Crystal & Symmetry & Case & Method & Remark & Result & experimental value \\
\hline
WZrSi & P31m & neutral silicon vacancy (V$_\text{Si}$) (next to 3 W and 6 Zr), periodic cell with 27 atoms & r2SCAN meta-GGA & - & mean outward relaxation of the nearest neighbours around the defect 0.036 angstrom; greatest distance moved by any host atom 0.087 angstrom & - \\
Li2MgPb & P63/mmc & (0001) surface, 4.3 Å film & DFT (PBEsol) & - & calculated min. direct gap 0.250 eV & - \\
ZnHgMgTe$_3$(11$\bar{2}$0) & P3m1 & slab thickness = 9.0 Å & DFT (PBEsol) & - & nearest-neighbor distance averaged over all atoms 2.673 angstrom; slab thickness between the outermost nuclei 7.452 angstrom; minimum distance between any two atoms 2.583 angstrom & - \\
ordered InS$_{0.5}$Se$_{0.5}$ & Cm & - & PET-MAD-S 1.6+D3(BJ) (machine-learned potential) & - & formation energy per atom -0.7 eV atom⁻¹ & - \\
Ga$_2$AlIn$_2$As$_5$ & P1 & - & DFT (PBE) & doubtful: it includes the strain energy of another functional's geometry & mixing energy relative to In$_2$Ga$_3$As$_5$ and In$_2$Al$_3$As$_5$ in the C2 structure 0.930 meV/atom & - \\
sodium tantalate (NaTaO$_3$) & R3c & - & DFT (PBEsol) & - & mass density 7.039 g/cm3; nearest-neighbor distance averaged over all atoms 2.050 angstrom; a 5.499 angstrom; c-axis lattice parameter 13.62 angstrom; average distance from Na to its 6 nearest neighbors 2.558 angstrom & NaTaO3 (Pnma): density = 7.127 g/cm³ (single crystal) \\
PbCdSe$_2$ & P4/mmm & - & DFT (PBE) & - & cell volume per atom 27 Å³ per atom & - \\
CoPt$_3$Si$_4$ & Cmc2$_1$ & - & r2SCAN meta-GGA & doubtful: it includes the strain energy of another functional's geometry & formation energy per atom -0.6 eV atom⁻¹ & - \\
2H-silver gallium oxide & - & neutral gallium vacancy (V$_\text{Ga}$), periodic cell with 32 atoms & DFT (PBE) & - & total magnetization of the cell 2.935 μ_B; max. atomic spin moment m$_s$ 0.312 μ_B & - \\
SnGeS$_3$Se & C2/m & neutral sulfur vacancy (V$_\text{S}$) (next to 2 Ge and 1 Sn), relative to the pure elements, supercell of 24 atoms & PET-OMAD-S+D3(BJ) (machine-learned potential) & - & E$_{form}$ 1.7 eV & - \\
GeSi4C & Imm2 & (010) surface, 5.4 Å film & PET-OMAD-S (machine-learned potential) & - & surface formation energy 1.4 J/m^2 & - \\
AlBP$_2$ & C2/m & - & DFT (PBE) & - & formation energy per atom -0.2 eV atom⁻¹ & - \\
Si$_7$C & P$\bar{4}$3m & arsenic at the carbon position (As$_\text{C}$), 1 out of 4 & DFT (PBE) & - & a 5.263 angstrom; mean distance between the dopant and its 4 nearest neighbours 2.501 angstrom; relative change in volume per atom 4.002 % & - \\
Pb$_3$S$_2$Se(11$\bar{2}$0) & P$\bar{3}$m1 & slab thickness = 6.3 Å & DFT (PBEsol) & - & surface formation energy 0.6 J/m^2 & - \\
ordered In$_{0.5}$Ga$_{0.5}$Se & P3m1 & phosphorus at the selenium position (P$_\text{Se}$) (site 3 of 4), x_P = 25% & r2SCAN+D3(BJ) & doubtful & total magnetization of the cell 0.234 μ_B; max. atomic spin moment m$_s$ 0.073 μ_B & - \\
AlB$_2$P$_3$(110) & Cmc2$_1$ & slab thickness = 15.5 Å & DFT (PBE) & - & ionization energy 5.0 eV & - \\
PtPdGe2 & Pmn21 & (100) surface, 5.5 Å film & DFT (PBE) & - & nearest-neighbor distance averaged over all atoms 2.489 angstrom; slab thickness between the outermost nuclei 3.627 angstrom; minimum distance between any two atoms 2.472 angstrom & - \\
antiferrodistortive strontium titanate & - & bromine at the oxygen position (Br$_\text{O}$) (4-fold site), x_Br = 16.7% & LDA+U & - & total magnetization of the cell 1 μ_B; max. atomic spin moment m$_s$ 0.475 μ_B & - \\
ε-cobalt monosilicide & - & neutral silicon vacancy (V$_\text{Si}$), periodic cell with 32 atoms & DFT (PBEsol) & - & mean outward relaxation of the nearest neighbours around the defect -0.018 angstrom; greatest distance moved by any host atom 0.087 angstrom & - \\
bismuth oxytelluride (Bi$_2$O$_2$Te) & - & (101)-oriented slab, roughly 8 angstroms thick, using the ordered phase's crystallographic axes, outermost bismuth atoms replaced by antimony & DFT (PBEsol) & - & electron affinity 3.8 eV & - \\
Ga$_6$La & P4/nbm & - & DFT (PBEsol) & - & formation energy per atom -0.4 eV atom⁻¹ & - \\
Cd8SeSTe6 & Cm, no. 8 & - & DFT (PBE) & - & direction-averaged hole mass m$_h$ (harmonic mean) 0.167 m_e; mixing energy relative to Cd$_4$SeTe$_3$ and Cd$_4$STe$_3$ in the Pm structure 0.298 meV/atom & - \\
potassium sodium niobate (KNaNb$_2$O$_6$) & R3 & - & DFT (PBEsol) & doubtful: it includes the strain energy of another functional's geometry & formation energy per atom -2.5 eV atom⁻¹ & - \\
MnBi & P63/mmc & (10-10) surface, 14.6 Å film & r2SCAN meta-GGA & doubtful: it includes the strain energy of another functional's geometry & surface formation energy 0.6 J/m^2 & - \\
MoW$_2$Si$_6$(001) & C222 & slab thickness = 6.6 Å & HSE03 & - & calculated band-gap energy 0.0 eV & - \\
Sn2S3Se & Cm & sheet, 2 layers & PBE0@PBE & - & calculated band-gap energy 2.4 eV & - \\
SnZrS$_4$ & P2/m & 2D sheet, number of layers: 1 & DFT-LDA & - & ionization energy 6.7 eV & - \\
alpha-GeSe & Pnma & sheet, 1 layer & DFT-LDA & - & ionization energy 4.8 eV & GeSe (orthorhombic (GeS-type, Pnma)): ionisation energy = 5.47 eV (photoemission) \\
willemite-II silicon nitride & - & neutral nitrogen vacancy (V$_\text{N}$), 28-atom host supercell, N-rich regime & PET-OMat-S+D3(BJ) (machine-learned potential) & - & E$_{form}$ 4.8 eV & - \\
boron nitride (BN) & P$\bar{6}$m2 & 2D sheet, 2-layer & DFT-LDA & - & cleavage energy E$_{cl}$ 0.2 J/m^2 & - \\
CoMnSi & Pnma & - & DFT (PBEsol) & - & a 5.612 angstrom; b lattice parameter 3.603 angstrom; c-axis lattice parameter 6.783 angstrom; mass density 6.875 g/cm3; nearest-neighbor distance averaged over all atoms 2.310 angstrom; minimum distance between any two atoms 2.231 angstrom & a = 5.835 Å (powder, Guinier X-ray diffraction, on the paper's own axes) \\
Cu$_5$Ni$_2$(100) & C2/m & slab thickness = 11.9 Å & AM05 & doubtful: it includes the strain energy of another functional's geometry & surface formation energy 2.6 J/m^2 & - \\